First-principles data

We ran PBE on PtCuAl4 [Cmmm] (at 12 GPa) and found that its cell volume per atom is 15.7 Å³/atom.
We ran MEAM (force field) on TiN ([001] axis strained uniaxially by -2%) and found that its cell volume per atom is 9.4 Å³/atom. In the lab, unstrained TiN (Fm-3m) shows a volume of 9.49 Å³/atom (diffraction).